Calculated properties

Calculations on Te$_3$As$_4$ (R$\bar{3}$m, No. 166) with HSE06+D3(BJ) (remark: doubtful: the average over energy may be far from the value at the Fermi level itself, and can even change the other way) yield a density of states within about 0.2 eV of the Fermi level of 0.098 states/eV per atom.
With SG4, we obtain for MgHfZnCd (Cm) (remark: doubtful: it includes the strain energy of another functional's geometry) a formation energy of -0.09 eV/atom.
Calculations on Pd4Ag5 (C2/m) (+1.5% biaxial strain in the (001) plane) with LDA (VWN) yield a density of states within about 0.2 eV of the Fermi level of 0.394 states/eV per atom.
Calculations on MoNb$_{11}$ (Immm, No. 71) with SOGGA11 (remark: doubtful: it relaxed to a cell whose proportions differ from the given one's by over 8%) yield a volume of 17.5 Å³/atom.
Calculations on Cu$_2$GeTe$_3$ (Fdd2, No. 43) with PET-OMAD-S (machine-learned potential) yield an energy relative to the Cc structure of 1.60 meV/atom.
Calculations on Ni$_2$TiSi$_6$ (P$\bar{3}$m1, No. 164) with HSE12s yield a calculated band gap of 0.00 eV.
With GFN1-xTB (tight binding), we obtain for ordered Ge$_{0.125}$Si$_{0.875}$ (I$\bar{4}$2m, No. 121) a calculated band gap of 0.30 eV.
With r2SCAN, we obtain for ordered Ag$_2$Si$_{0.5}$Ge$_{0.5}$S$_3$ (P1, No. 1) (+1% axial strain in the [100] direction) (remark: doubtful) a hole mass (harmonic mean over directions) of 0.775 m_e.
With HISS, we obtain for ordered Hf$_{0.75}$Zr$_{0.25}$O$_2$ (Amm2, No. 38) (+2% equibiaxial strain in (001)) a calculated band gap of 6.62 eV.
With PET-OMat-S (machine-learned potential), we obtain for AgPO3 (R-3) an elastic constant C44 of 17.16 GPa and a Poisson's ratio (Hill average) of 0.323.
Calculations on AlNiGe (F$\bar{4}$3m, No. 216) with PBEsol yield an elastic constant C44 of 66.56 GPa, a Poisson's ratio (Hill average) of 0.309, a longitudinal speed of sound in a polycrystal of 5.900 km/s, a transverse speed of sound in a polycrystal of 3.102 km/s and an elastic Debye temperature of 423.4 K.
With optPBE-vdW, we obtain for Co$_5$MgBaP$_2$ (P4/mmm, No. 123) (remark: doubtful) a density of states within about 0.2 eV of the Fermi level of 1.075 states/eV per atom.
Calculations on BaNiGe2 (Cmcm) with PBEsol (remark: without LO-TO splitting) yield a highest zone-center phonon frequency of 226 cm-1.
Calculations on cubic perovskite NbKO$_3$ (+3% axial strain in the [001] direction) with HSE06 (remark: doubtful: two programs disagree under PBEsol) yield an extinction coefficient at 193 nm of 1.429.
With PET-MAD-S 1.6 (machine-learned potential), we obtain for ordered Mg$_{0.5}$Zn$_{0.5}$Se (P3m1, No. 156) an elastic constant C44 of 17.62 GPa, a Poisson's ratio (Hill average) of 0.320, a longitudinal speed of sound in a polycrystal of 4.408 km/s, a transverse speed of sound in a polycrystal of 2.268 km/s and an elastic Debye temperature of 260.2 K.
Calculations on BaIrRhP2 (I-4m2) with r2SCAN yield a formation energy of -1.05 eV/atom.
Calculations on PbSnSSe (Pmmn, No. 59) with PET-OMat-S (machine-learned potential) (remark: without LO-TO splitting) yield a highest zone-center phonon frequency of 183 cm-1.
Calculations on Au$_3$Y$_2$Si (Pmm2, No. 25) (+1.5% equibiaxial strain in (100)) with HSE06 yield a density of states within about 0.2 eV of the Fermi level of 0.318 states/eV per atom.
Calculations on NdAgIn3 (I4mm) with PBEsol yield a density of 8.024 g/cm³, a mean distance to the nearest neighbour of 2.833 Å, a lattice constant a of 4.499 Å, a lattice constant c of 12.20 Å and a mean distance from the Ag site to its 5 nearest neighbours of 2.731 Å.
Calculations on CdCu$_4$Zr (F$\bar{4}$3m, No. 216) with r2SCAN yield a bulk modulus of 142 GPa.
With GW (G0W0 from HSE06), we obtain for Pb$_2$BaTe$_3$ (P$\bar{3}$m1, No. 164) (+1% equibiaxial strain in (0001)) an onset of strong absorption (10 per μm) of 2.461 eV, a reflectance at 589 nm of 37.31 %, a refractive index at 589 nm of 4.138, an extinction coefficient at 589 nm of 0.047, a refractive index at 193 nm of 0.830 and an extinction coefficient at 193 nm of 1.337.
Calculations on CrW$_3$O$_{12}$ (Cm, No. 8) (+3% biaxial strain parallel to (001), zero out-of-plane strain) with r2SCAN yield a mean in-plane stress, positive in tension of 6.836 GPa.
Calculations on InAlBAs3 (P3m1) (P3m1 ordering, 33% unlike pairs) with PBEsol yield a density of states within about 0.4 eV of the Fermi level of 0.079 states/eV per atom.
With TASK, we obtain for TaYO$_4$ (Cmc2$_1$, No. 36) (-3% axial strain in the [001] direction) a calculated smallest direct gap of 4.858 eV. As measured, unstrained TaYO4 (C2/c) has an optical gap of 5.0 eV (single crystal, absorption edge from Tauc plots of polarized transmittance).